Calculated properties

| Compound | Symmetry | System | Method | Result | measured |
|---|---|---|---|---|---|
| mitrofanovite Pt$_3$Te$_4$ | - | biaxially strained by +0.8% in the (0001) plane | PBE+D3(BJ) | mean atomic volume 23 Å^3/atom | unstrained Pt3Te4 (R-3m): volume = 23.21 Å³/atom (diffraction) |
| Zn$_3$InGaO$_6$ | R3m | uniaxial [0001] strain of +3% | DFT (PBE) | mean atomic volume 12 Å^3/atom | - |
| ordered Ga$_{0.6}$Al$_{0.4}$Sb | R3m | - | PET-OMat-S (machine-learned potential) | mean atomic volume 30 Å^3/atom | - |
| ordered Sn$_{0.125}$Si$_{0.875}$ | P3m1 | uniaxial [0001] strain of +1.2% | r2SCAN meta-GGA | DOS near E$_F$ (about ±0.2 eV) 0.070 states/eV per atom; energy difference ΔE with respect to the unstrained lattice 1.921 meV atom⁻¹; uniaxial stress σ (positive in tension) 2.322 GPa | - |
| SnP$_3$ | R$\bar{3}$m | - | DFT (PBE) | mean atomic volume 22 Å^3/atom | volume = 20.65 Å³/atom (diffraction) |
| KSn$_2$Cl$_5$ | I4/mcm | - | DFT (PBE) | lowest Γ-point phonon frequency excluding acoustic modes (imaginary reported as negative) -32.78 cm⁻¹; average ε$_∞$ 3.878; directionally averaged long-wavelength refractive index 1.969; extraordinary minus ordinary refractive index -0.284 | - |
| Mn$_2$PdZn | P4/mmm | - | PET-OMat-S (machine-learned potential) | mean atomic volume 15 Å^3/atom | - |
| ordered SnS$_{1.75}$Se$_{0.25}$ | R3m | - | PET-OMAD-S+D3(BJ) (machine-learned potential) | bulk modulus B 43 GPa | - |